Simulation summary

1. TiWTaC3 (titanium tungsten tantalum carbide) (P3m1), -1.5% (0001) biaxial strain, out-of-plane dimension fixed: PET-MAD-S 1.6 (machine-learned potential) total energy per atom referenced to zero strain 9.088 meV per atom, mean in-plane stress (negative in compression) -9.551 GPa
2. Zn3SeTe2 (P-3m1): PET-OMAD-S (machine-learned potential) (remark: without LO-TO splitting) highest optical phonon frequency at Γ 153 cm-1
3. ZrNbBSi (R3m): DFT (PBE) DOS within ~0.2 eV of EF 0.377 states/eV per atom, average electron speed at the Fermi level 3.855 10⁵ m/s
4. zinc-blende SiGe (F-43m): optB88-vdW bulk modulus B0 72 GPa
5. NbMo3S4Se4 (P3m1): PBE+D3(BJ) a-axis lattice constant 3.250 angstrom, cell length c 24.55 angstrom, mass density 6.098 g/cm^3, average nearest-neighbor distance 2.468 angstrom
6. cubic Mg2Sn: DFT (PBEsol) polycrystalline longitudinal elastic wave velocity vl 4.781 km/s, transverse sound velocity vt of the polycrystalline aggregate 2.826 km/s, elastic Debye temperature θD 316.9 K [experiment: Debye temperature = 340 K (from elastic constants, from measured elastic constants)]
7. Li2SrNb2O7 (I4/mmm), +0.5% uniaxial strain along [001]: SevenNet-l3i5 (machine-learned potential) V/N 12.4 A^3/atom [experiment: unstrained Li2SrNb2O7 (I4/mmm): volume = 11.76 Å³/atom (diffraction)]
8. Mg3Fe3As4 (magnesium iron arsenide) (P-43m): PET-OMat-S (machine-learned potential) (remark: not the ground state; without LO-TO splitting) highest optical phonon frequency at Γ 292 cm-1